Benchmark for Li2UO4 (Pnma)

Formation energy
- calculated, r2SCAN: -2.919 eV/atom
- measured: -1968.2 kJ/mol, or -2.9141 eV/atom (formation enthalpy, 298.15 K)

Volume
- calculated, r2SCAN: 11.63 Å³/atom
- measured: 11.73 Å³/atom (diffraction)